* hexagonal rhenium diboride in P63/mmc: r2SCAN+rVV10 cell length a 2.898 Å, cell parameter along the c axis 7.456 Å; vs experimental value: a = 2.9, c = 7.478 Å (hexagonal, powder)
* spinel Yb2CdS4: HSE06+D3 computed band gap 2.1 eV; vs experimental value: band gap 2.5 eV (spinel)
* scandium aluminate perovskite in Pnma: revPBE+D3 volume per atom 9 Å^3/atom; vs experimental value: volume 9.30 Å³/atom (293 K, diffraction)
* Y3Ga5O12 garnet: RPBE K0 141 GPa; vs experimental value: bulk modulus 175 GPa (garnet, single crystal, from measured elastic constants, Brillouin scattering)
* monoclinic RbBiGeS4 in P21/c: r2SCAN0 cell length a 6.650 Å, unit cell dimension b 6.962 Å, cell parameter along the c axis 18.076 Å, β 108.30 degrees
* matlockite-type strontium fluorochloride: vdW-DF2 cell length a 4.209 Å, cell parameter along the c axis 7.117 Å; vs experimental value: a = 4.129 Å (PbFCl type)
* monoclinic CsLaP4O12 in P21: DFT-PBEsol cell length a 7.238 Å, unit cell dimension b 9.321 Å, cell parameter along the c axis 8.870 Å, β 99.26 degrees
* cubic Er2CdS4 in Fd-3m: B3LYP cell length a 11.306 Å; vs experimental value: a = 11.198 Å (spinel)
* BaLa2In2Se7 in Pbam: revTPSS computed Eg^dir 0.83 eV
* orthorhombic lanthanum rhodate (LaRhO3) in Pnma: rVV10 volume per atom 13 Å^3/atom; vs experimental value: volume 12.43 Å³/atom (294 K, diffraction)
* gamma-silicon nitride in Fd-3m, geometry optimized with r2SCAN: r2SCAN's gap plus its shift to 300 K, by r2SCAN's harmonic phonons, and in part a learned potential's expansion of a structure that it relaxed and DFT didn't computed band gap 3.6 eV; vs experimental value: band gap 5.05 eV (γ, spinel)
* beta-NbPt3: DFT (r2SCAN) energy of cohesion 6.59 eV atom⁻¹